DFT results

Crystal & Space group & System & Theory & Remark & Result & expt. \\
\hline
MnSeS & P3m1, no. 156 & SL with (m, n) = (1, 1) & r2SCAN+SOC & - & total magnetic moment per atom 1.00 Bohr magnetons per atom & - \\
CuPdTe$_{4}$ & P2/m, no. 10 & - & DFT-PBEsol & - & density of states N(E) averaged over approximately E$_{F}$ ± 0.4 eV 0.537 states/eV per atom; Hill shear modulus 31.39 GPa; Young's modulus (Voigt–Reuss–Hill average) 82.01 GPa; Poisson's ratio from the Hill-averaged bulk and shear moduli 0.306; v$_{L}$ (polycrystal) 3.732 km s⁻¹; polycrystalline transverse sound velocity 1.972 km s⁻¹ & - \\
CoScC$_{2}$ & Amm2, no. 38 & - & DFT-PBEsol & - & compression modulus 197 GPa & - \\
AuRhSr$_{4}$ & Pmmn, no. 59 & SL with (m, n) = (2, 2) & DFT-PBEsol & - & cell volume per atom 33.4 A^3/atom & - \\
SnMg$_{2}$GeO$_{6}$ & C2/m, no. 12 & SL with (m, n) = (1, 1) & DFT (LDA) & doubtful & harmonic average of the effective mass of holes over crystal directions 1.925 m₀ & - \\
FeMnTa & Imma, no. 74 & - & DFT-PBEsol & - & density of states N(E) averaged over approximately E$_{F}$ ± 0.4 eV 1.407 states/eV per atom & - \\
Bi$_{2}$K$_{2}$RbCs$_{3}$ & P3m1, no. 156 & - & PET-OMAD-S (machine-learned potential) & - & E$_{f}$ -0.39 eV per atom & - \\
Co$_{3}$Pt & Pm-3m, no. 221 & - & r2SCAN-L & doubtful: it includes the strain energy of another functional's geometry & E$_{f}$ -0.02 eV per atom & - \\
GaAlPt$_{2}$Co$_{2}$Mn$_{2}$ & P-4m2, no. 115 & SL with (m, n) = (1, 1) & PET-OMat-S (machine-learned potential) & - & cell volume per atom 13.4 A^3/atom & - \\
4H-SnS$_{2}$ & - & - & HSE06+D3 & - & harmonic average of the effective mass of holes over crystal directions 0.584 m₀ & - \\
rock-salt ZnO & Fm-3m, no. 225 & - & PBEsol+D3(BJ) & - & cell volume per atom 9.5 A^3/atom & ZnO (P63mc): volume = 11.90 Å³/atom (298 K, diffraction) \\
Nb$_{2}$S$_{3}$ & P2$_{1}$/m, no. 11 & - & TASK & doubtful: the cell's symmetry or starting geometry may have kept it from a lower structure & density of states N(E) averaged over approximately E$_{F}$ ± 0.4 eV 0.426 states/eV per atom & - \\
GaInAg$_{2}$O$_{4}$ & P2/m, no. 10 & SL with (m, n) = (1, 1) & DFT (r2SCAN) & - & harmonic average of the effective mass of holes over crystal directions 0.730 m₀ & - \\
FeMoV$_{6}$ & Pm-3, no. 200 & - & DFT (LDA) & - & density of states N(E) averaged over approximately E$_{F}$ ± 0.4 eV 1.138 states/eV per atom & - \\
Sn$_{2}$Ir$_{2}$SeS & Pc, no. 7 & SL with (m, n) = (2, 2) & r2SCAN+SOC & - & cell volume per atom 19.6 A^3/atom & - \\
MoGd$_{2}$O$_{2}$ & I4/mmm, no. 139 & - & rMS-RPBEl & - & density of states N(E) averaged over approximately E$_{F}$ ± 0.4 eV 0.436 states/eV per atom; DOS spin polarization near E$_{F}$ -48.16 %; maximum site-projected spin moment 6.847 μB & - \\